{"formula": "SiCl4", "sg": "I-43m", "xc": "rVV10", "V/N [Å3/atom]": 31.7}
{"formula": "ZnAu2Ga intermetallic", "sg": "P6_3/mmc", "case": "2.5 GPa", "xc": "r2SCAN", "V/N [Å3/atom]": 17.1}
{"formula": "CdHg2S2Se", "sg": "Cmc21", "xc": "PBEsol", "V/N [Å3/atom]": 26.4}
{"formula": "W2AuAl intermetallic", "sg": "I4/mmm", "xc": "MACE-MPA-0 (machine-learned potential)", "V/N [Å3/atom]": 15.8}
{"formula": "C22H14N2", "sg": "P2_1/c", "case": "2 GPa", "xc": "r2SCAN+rVV10", "V/N [Å3/atom]": 8.2, "measured": "C22H14N2 (P21/c) at ambient pressure: volume 9.59 Å³/atom (293 K, diffraction)"}
{"formula": "ruthenium iridium oxide RuIrO4", "sg": "Pmn2_1", "case": "biaxial ε_∥ = +2.4%, (001) plane", "xc": "SevenNet-0 (machine-learned potential)", "V/N [Å3/atom]": 11.0}
{"formula": "palladium selenide Pd2Se3", "sg": "R-3m", "xc": "r2SCAN+rVV10", "V/N [Å3/atom]": 19.6}
{"formula": "zirconium aluminum gallium phosphide Zr6AlGaP", "sg": "P-6", "xc": "HSE06", "V/N [Å3/atom]": 20.1}
{"formula": "Ti2RhNiAg2Al2", "sg": "F222", "xc": "PET-OMat-S (machine-learned potential)", "V/N [Å3/atom]": 15.5}
{"formula": "strontium copper oxide SrCu2O2", "sg": "I4_1/amd", "case": "+1.5% [110] uniaxial strain", "xc": "rigid-ion Morse (force field)", "remark": "doubtful: it relaxed to a cell whose proportions differ from the given one's by over 8%", "V/N [Å3/atom]": 13.7}
{"formula": "α-MoB2", "sg": "P6/mmm", "xc": "r2SCAN", "V/N [Å3/atom]": 8.7, "measured": "volume 8.27 Å³/atom (diffraction)"}
{"formula": "FeNi5 intermetallic", "sg": "P-62m", "xc": "PBEsol", "V/N [Å3/atom]": 10.5}
{"formula": "Rh2CuAl4 intermetallic", "sg": "I4/mmm", "xc": "PBEsol", "V/N [Å3/atom]": 14.1}
{"formula": "cerium iridium palladium silicide Ce2Ir3PdSi4", "sg": "P-4m2", "xc": "PBEsol+U", "V/N [Å3/atom]": 16.9}
{"formula": "cubic Hf3N4", "sg": "I-43d", "case": "+1.5% biaxial strain in the (110) plane", "xc": "HSE06", "V/N [Å3/atom]": 10.9, "measured": "unstrained Hf3N4 (I-43d): volume 10.75 Å³/atom (diffraction)"}
{"formula": "LaLi2BiS4", "sg": "P2/m", "xc": "PBEsol", "V/N [Å3/atom]": 21.5}
{"formula": "copper cadmium gallium selenide CuCd2GaSe4", "sg": "Pmn2_1", "xc": "PET-OMat-S (machine-learned potential)", "V/N [Å3/atom]": 26.0}
{"formula": "MgAt2", "sg": "I-42d", "xc": "HSE06", "V/N [Å3/atom]": 48.2}
{"formula": "Ti6Fe5Al", "sg": "Immm", "case": "at 4 GPa", "xc": "EAM (force field)", "V/N [Å3/atom]": 14.1}
{"formula": "Pd2In3 intermetallic", "sg": "P-3m1", "case": "biaxial ε_∥ = +1.2%, (0001) plane", "xc": "PBEsol", "V/N [Å3/atom]": 20.0}
{"formula": "Y2FeCoGe4", "sg": "C2", "case": "+2.25% biaxial strain in the (001) plane", "xc": "PET-OMAD-S (machine-learned potential)", "V/N [Å3/atom]": 17.5}
{"formula": "Ti4WCu3 intermetallic", "sg": "P4/mmm", "xc": "r2SCAN", "V/N [Å3/atom]": 14.9}
{"formula": "Ga5AlP4As2", "sg": "Cm", "xc": "PET-OMat-S (machine-learned potential)", "V/N [Å3/atom]": 21.8}
{"formula": "V2Co4PtGeSi4", "sg": "I4mm", "xc": "PBEsol", "V/N [Å3/atom]": 11.6}
{"formula": "iron palladium selenide FePdSe4", "sg": "C2/m", "case": "FM configuration", "xc": "rev-vdW-DF2", "V/N [Å3/atom]": 19.1}
{"formula": "Mg2SiGeP2As2", "sg": "P1", "case": "P1 order with 58% unlike pairs", "xc": "PBEsol", "V/N [Å3/atom]": 22.6}
{"formula": "LuCuBi2 intermetallic", "sg": "P4/nmm", "xc": "SG4", "V/N [Å3/atom]": 23.1}
{"formula": "Sc2In3AlN6", "sg": "P3m1", "case": "+3.6% biaxial strain in the (0001) plane", "xc": "PBEsol", "V/N [Å3/atom]": 12.0}
{"formula": "ScNiGa5 intermetallic", "sg": "P4/mmm", "xc": "r2SCAN", "V/N [Å3/atom]": 16.0}
{"formula": "Ge6Si5C5", "sg": "Cm", "case": "6 GPa", "xc": "PBEsol", "V/N [Å3/atom]": 13.8}
{"formula": "MgZrIrAl", "sg": "F-43m", "xc": "rSCAN", "V/N [Å3/atom]": 16.5}
{"formula": "Ga2Al4P5As", "sg": "P3m1", "xc": "r2SCAN", "V/N [Å3/atom]": 20.8}